DFT results

ordered In0.25Ga0.5Sc0.25N [P-42m, No. 111] was studied in GGA-PBEsol, where its volume equals 13 Å³ per atom.
Within revPBE, TaFe2 [Fd-3m, No. 227] (remark: doubtful) is found to have a volume of 13 Å³ per atom.
Within GGA-PBE, Al2AsSb [P3m1] is found to have a volume of 27 Å³ per atom.
Within r²SCAN, InGa2N3 [P3m1] is found to have a volume of 13 Å³ per atom.
ordered SnS0.75SeTe0.25 [P3m1, No. 156] (under uniaxial strain of +1.5% in the [0001] direction) was studied in r2SCAN+D3(BJ), where its volume equals 26 Å³ per atom.
GeC5 [P3m1] (+2.4% biaxial strain in the (0001) plane) was studied in DFT-LDA, where its volume equals 8 Å³ per atom.
Zn2PbSb [Pm, No. 6] was studied in GGA-PBE, where its volume equals 23 Å³ per atom.
MnPbO4 [Cmmm, No. 65] was studied in LDA+U, where its volume equals 12 Å³ per atom.
ThCr2Si2-type BaRh2As2 (under uniaxial strain of +2% in the [100] direction) was studied in GGA-PBEsol, where its volume equals 21 Å³ per atom.
GeCSi6 [Cm, No. 8] was studied in GFN1-xTB (tight binding), where its volume equals 19 Å³ per atom.
NbTiSiGe [Pm, No. 6] was studied in SevenNet-0 (machine-learned potential), where its volume equals 16 Å³ per atom.
ordered Rb0.5K0.5AsF6 [P-1, No. 2] was studied in r²SCAN, where its volume equals 14 Å³ per atom.
ScZnInO4 [R3m, No. 160] was studied in GGA-PBE, where its volume equals 13 Å³ per atom.
Within AM05, ordered Hf0.25Zr0.75O2 [Pm-3m, No. 221] is found to have a volume of 11 Å³ per atom.
Within GGA-PBE, InBSbAs [R3m, No. 160] is found to have a volume of 22 Å³ per atom.
Within PET-OMat-S (machine-learned potential), TaMoCo2 [Cmmm] is found to have a volume of 14 Å³ per atom.
BaSrHfNbO6 [F-43m, No. 216] was studied in GGA-PBE, where its volume equals 14 Å³ per atom.
In2Ga3Al3N8 [Pm] was studied in GGA-PBEsol, where its volume equals 12 Å³ per atom.
Within r²SCAN, ordered Hg0.5Cd0.5S0.5Se0.5 [Pmm2, No. 25] is found to have a volume of 27 Å³ per atom.
B2 AuMg [Pm-3m, No. 221] was studied in GGA-PBEsol, where its volume equals 17 Å³ per atom. In the lab, AuMg (Pm-3m) shows a volume of 17.31 Å³/atom (diffraction).
NaBiS2 [R-3m] was studied in GGA-PBEsol, where its volume equals 23 Å³ per atom.
Within GGA-PBE, FePtNi [P3m1, No. 156] (biaxial ε∥ = -1.5%, (0001) plane) is found to have a volume of 13 Å³ per atom.
vacancy-ordered double perovskite Cs2GeCl6 [Fm-3m, No. 225] was studied in GGA-PBE, where its volume equals 33 Å³ per atom. Measurements on Cs2GeCl6 (Fm-3m) find a volume of 29.56 Å³/atom (diffraction).
Within SevenNet-0 (machine-learned potential), Ti2MoCu3 [P3m1, No. 156] (at a pressure of 15 GPa) is found to have a volume of 13 Å³ per atom.